DFT results

| Crystal | Symmetry | Method | Remark | Top optical phonon [cm⁻¹] | observed |
|---|---|---|---|---|---|
| Ag3Bi2SbSe6 | P-3m1 | SevenNet-l3i5 (machine-learned potential) | without LO-TO splitting | 161 | - |
| ordered SrZr0.5Hf0.5O3 | C2/m | SevenNet-0 (machine-learned potential) | without LO-TO splitting | 774 | - |
| tetragonal sodium tantalate | P4/mbm | GGA-PBEsol | without LO-TO splitting | 909 | - |
| B1 sodium fluoride | - | GGA-PBEsol | without LO-TO splitting | 243 | highest zone-centre phonon 250.5 cm⁻¹ |